Computed values

In experiments on unstrained Ga7Te10 (R32), the volume is 31.10 Å³/atom (diffraction). Within r2SCAN meta-GGA, the gallium telluride Ga7Te10 (space group R32, #155) (under uniaxial strain of +2.4% in the [1-100] direction) is found to have a volume of 33.1 Å³ per atom.

As measured, SiC (P63mc) has a formation enthalpy of -65.2 kJ/mol (6H, 298 K). 6H-SiC (space group P63mc, #186) (initial symmetry P63mc) was studied in GGA-PBE (remark: doubtful: it includes the strain energy of another functional's geometry), where its formation energy equals -0.32 eV per atom.

Measurements on unstrained CaSe (Fm-3m) find a highest zone-centre phonon of 168 cm⁻¹ (single crystal, infrared reflection). rock-salt CaSe (under uniaxial strain of +2.4% in the [111] direction) was studied in GGA-PBEsol (remark: without LO-TO splitting), where its highest zone-center phonon frequency equals 179 cm⁻¹.

A two-dimensional structure of ordered GaTe0.5Se0.25S0.25 (uniaxial ε = +2% along the shortest lattice translation) was studied in GGA-PBEsol, where its energy relative to the unstrained cell equals 2.327 meV/atom and its uniaxial stress, positive in tension equals 1.235 N/m.

the tungsten rhenium selenide WReSe4 (space group P-6m2, #187) (pressure: 1 GPa) was studied in PBE+D3(BJ) (remark: doubtful), where its lattice constant c equals 12.58 Å.

When unstrained CoSi2 (cubic, Fm-3m) is measured, the density is 4.9 g/cm³ (298 K). CaF2-type CoSi2 (biaxial ε∥ = +1%, (001) plane) was studied in GGA-PBEsol, where its density equals 5.056 g/cm³, its mean distance to the nearest neighbour equals 2.307 Å, its shortest distance from Si to its first shell of neighbours equals 2.307 Å, its longest distance from Si to its first shell of neighbours equals 2.307 Å and its strain normal to the (001) plane equals -1.152 %.

the lead titanium oxide PbTiO3 (space group Pm-3m, #221) (keeping the PbSnO3 lattice) was studied in GW (G0W0@LDA), where its computed band gap equals 2.63 eV.

Within BLYP, ordered CaZr0.5Ti0.5O3 (space group I4/m, #87) is found to have a lowest optical phonon at the zone centre (negative if imaginary) of -146.5 cm⁻¹.

HfSiO4 (space group C2) was studied in DFT-LDA, where its mean electron effective mass equals 0.66 electron masses.

Na2BiSbO6 (space group R3, #146) (biaxial ε∥ = -1%, (0001) plane) was studied in PBE0@PBE, where its computed band gap equals 4.08 eV.

the indium aluminum sulfide InAlS3 (space group P63/mmc, #194) was studied in revPBE+D3(BJ), where its volume equals 20.0 Å³ per atom.

Within MACE-MPA-0+D3(BJ) (machine-learned potential), BiSb3SeTe5 (space group R3m, #160) is found to have a bulk modulus of 36 GPa.

Within rSCAN, ordered Cs0.5Rb0.5F (space group P4/mmm, #123) is found to have a mean electron effective mass of 0.43 electron masses.

Within GFN1-xTB (tight binding), omega-Nb (space group P6/mmm) (remark: without LO-TO splitting) is found to have a highest zone-center phonon frequency of 143 cm⁻¹.

Within GGA-PBEsol, GaAlO3 (space group R3c) (-3% uniaxial strain along [0001]) is found to have a volume of 9.1 Å³ per atom.

Within GGA-PBE, tetragonal AgGaS2 (biaxial ε∥ = -1%, (001) plane) is found to have a strain normal to the (001) plane of 1.391 %.

As measured, PbFI (P4/nmm) has a volume of 26.33 Å³/atom (293 K, diffraction). Within r2SCAN meta-GGA, matlockite-type PbFI (remark: doubtful) is found to have a volume of 27.6 Å³ per atom.

the Ir-Ag compound IrAg (space group Cmmm, #65) was studied in SevenNet-l3i5 (machine-learned potential), where its volume equals 16.3 Å³ per atom.

B2 YMg was studied in WC, where its density of states within about 0.2 eV of the Fermi level equals 1.260 states/eV per atom and its mean Fermi velocity equals 3.004 10⁵ m/s.

the Mo-Pd compound Mo2Pd3 (space group Cmcm, #63) was studied in rVV10 (remark: doubtful: the average over energy may be far from the value at the Fermi level itself, and can even change the other way), where its density of states within about 0.4 eV of the Fermi level equals 0.829 states/eV per atom.

B20 CoGe (space group P213, #198) ([001], [110] shear strain component = +3.6%) was studied in GGA-PBEsol, where its mean distance to the nearest neighbour equals 2.360 Å, its shortest distance from Ge to its first shell of neighbours equals 2.337 Å and its longest distance from Ge to its first shell of neighbours equals 2.886 Å.

When La2O3 (C-form, Ia-3) is measured, the optical gap is 5.6 eV (film, onset of strong absorption, UV absorption edge). hexagonal La2O3 (space group P-3m1) (+3% biaxial strain in the (0001) plane) was studied in r²SCANh+D4, where its computed smallest direct gap equals 5.179 eV.

In the lab, InN (P63mc) shows a volume of 15.39 Å³/atom (diffraction). Within PET-MAD-S 1.6 (machine-learned potential), InN (space group P-6m2) is found to have a volume of 13.1 Å³ per atom.

As measured, CuZn (Pm-3m) has a bulk modulus of 116.2 GPa (298 K, adiabatic). Within CHGNet 0.3.0 (machine-learned potential), beta′-CuZn is found to have a bulk modulus of 97 GPa.